Computed values

compound & space group & system & method & remark & result & experiment \\
\hline
YWO4 & C2/c & (010) surface, 16.4 Å film & LDA & - & near-Fermi-level density of states (DOS, window half-width ≈ 0.2 eV) 0.522 states/eV per atom & - \\
SrFe2P4 & I4/mmm & - & HSE06 & doubtful: the average over energy may be far from the value at the Fermi level itself, and can even change the other way & near-Fermi-level density of states (DOS, window half-width ≈ 0.4 eV) 0.383 states/eV per atom & - \\
Ni5Pt6Si & Cmmm, orthorhombic & (010) face, 17.3 Å film & LDA & - & net magnetization 0.31 μB/atom & - \\
PdRhLa4 & P4/mcc, tetragonal & neutral palladium vacancy defect (v_Pd), 24-atom cell, from the pure elements & HSE06 & doubtful: it includes the strain energy of another functional's geometry & formation energy 2.10 eV & - \\
Bi3Tl4Na4Cs4Sb & R3m, rhombohedral & - & PET-MAD-S 1.6 (machine-learned potential) & - & G_Hill 7.15 GPa; polycrystalline Young's modulus (Hill) 18.28 GPa; C11 27.93 GPa; C12 16.24 GPa; C13 5.35 GPa; C33 20.03 GPa & - \\
Ni6PdCo2 & C2/m, monoclinic & (001) face, 21.3 Å film & r2SCAN & doubtful: it includes the strain energy of another functional's geometry & surface energy γ 2.68 J/m² & - \\
TaHfSe2Te2 & P2/m, monoclinic & freestanding sheet, 1 layer & rVV10 & - & formation energy -0.61 eV/atom & - \\
AlCuPdRh & F-43m, cubic & neutral aluminum-on-rhodium antisite (Al_Rh), 32-atom cell & r2SCAN & - & near-Fermi-level density of states (DOS, window half-width ≈ 0.4 eV) 0.294 states/eV per atom & - \\
InBN2 & I-42d, tetragonal & (110) face, 4.8 Å film & HSEsol & - & electron affinity 3.79 eV & - \\
Ni3Co2 & I4/mmm, tetragonal & (001) face, 17.5 Å film & r2SCAN & - & work function 4.55 eV & - \\
Tl2MgCl4 & C2/m, monoclinic & (100) face, 11.6 Å film & vdW-DF-C09 & - & electron affinity 2.92 eV & - \\
Cu2Au3Pd3 & Immm, orthorhombic & - & PET-MAD-S 1.6 (machine-learned potential) & - & bulk modulus 137 GPa & - \\
rocksalt CdS & - & carbon at the sulfur position (C_S), 1 in 16 & PBEsol & doubtful: the moment doesn't fit the electron count, so bands are partly filled on this k-mesh & net μ_spin per cell 1.157 Bohr magnetons; largest atomic spin magnetic moment 0.504 Bohr magnetons & - \\
ZrTi3Nb3 & - & (001) film, about 15 Å thick (on the ordered crystal's own axes), with Ta for the outermost Zr & HSE06 & - & work function 3.68 eV & - \\
orthorhombic-I HfO2 & - & (010) face, 15.0 Å film & HISS+SOC & - & ionization potential (IP) 8.79 eV & - \\
CsRb4Br5 & Immm & (001) surface, 12.2 Å film & r2SCAN & - & surface energy γ 0.22 J/m² & - \\
L12 Ni3Ge & Pm-3m & Be substituting for Ni, 1 in 24 & r2SCAN & - & cell length a 3.528 Å; average distance from the dopant site to its 12 nearest neighbors 2.468 Å; ΔV_atom/V_atom -0.536 % & - \\
SrN & C2/m, monoclinic & (110) face, 9.0 Å film & r2SCAN+rVV10 & - & surface energy γ 0.96 J/m² & - \\
SnZnO3 & C2, monoclinic & - & HSE06 & - & theoretical energy band gap 2.18 eV & SnZnO3 (R-3): optical gap 3.7 eV (at an unstated temperature, by optical absorption) \\
Zr3NiCu2Al3 & P31m & neutral Cu-on-Zr antisite, 27-atom cell & r2SCAN & - & average outward displacement of the defect's nearest neighbors -0.028 Å; greatest distance moved by any host atom 0.069 Å & - \\
Hg2CdSeTe2 & Cmc21, orthorhombic & (100) face, 13.5 Å film & r2SCAN & - & average distance from each atom to its closest neighbor 2.718 Å; extent of the slab's atomic coordinates along the surface normal 11.68 Å; shortest interatomic distance 2.668 Å & - \\
ZrLaAs & P4/nmm, tetragonal & neutral lanthanum-on-zirconium antisite (La_Zr), 24-atom cell, from the pure elements & r2SCAN & - & formation energy 0.89 eV & - \\
Mn3BaAs3 & P63/m, hexagonal & (0001) face, 6.1 Å film & r2SCAN & doubtful & ionization potential (IP) 4.28 eV & - \\
ZnMgO2 & P3m1, trigonal & silver at the magnesium position (Ag_Mg) (site 2 of 3), 1 in 9 & r2SCAN & - & theoretical energy gap between occupied and unoccupied states 0.097 eV & - \\